formula & symmetry & system & functional & result & lab value \\
\hline
CrNi2B3 & Cmcm & - & PBE & V/N 8.2 Å^3/atom & - \\
La3Ta2N6 & I4/mmm & - & r2SCAN & shear elastic modulus 90 GPa; E 230 GPa & - \\
BeIn2Te4 & I-4 & - & r2SCAN+rVV10 & net spin moment 0.00 μ_B/atom & - \\
CdBaO$_{2}$ & Pnma & - & r2SCAN+rVV10 & calculated VBM–CBM gap 1.45 eV & - \\
VBeZnN$_{3}$ & Cc & - & r2SCAN+rVV10 & net spin moment 0.00 μ_B/atom & - \\
NbLi$_{3}$O$_{4}$ & P2/c & compare: structure & PBE & volume per atom (PBE) 9.56 Å^3/atom; formation energy (DFT-PBE) -2.422 eV/atom & NbLi3O4 (C2/m): volume = 9.48 Å³/atom (300 K, diffraction) \\
Ra2MnNbO6 & I4/mmm & - & r2SCAN+U+rVV10 & formation energy -2.93 eV/atom & - \\
FeLiS$_{2}$ & R3m & - & HSE06 & calculated E$_{g}$ (direct) 1.88 eV & - \\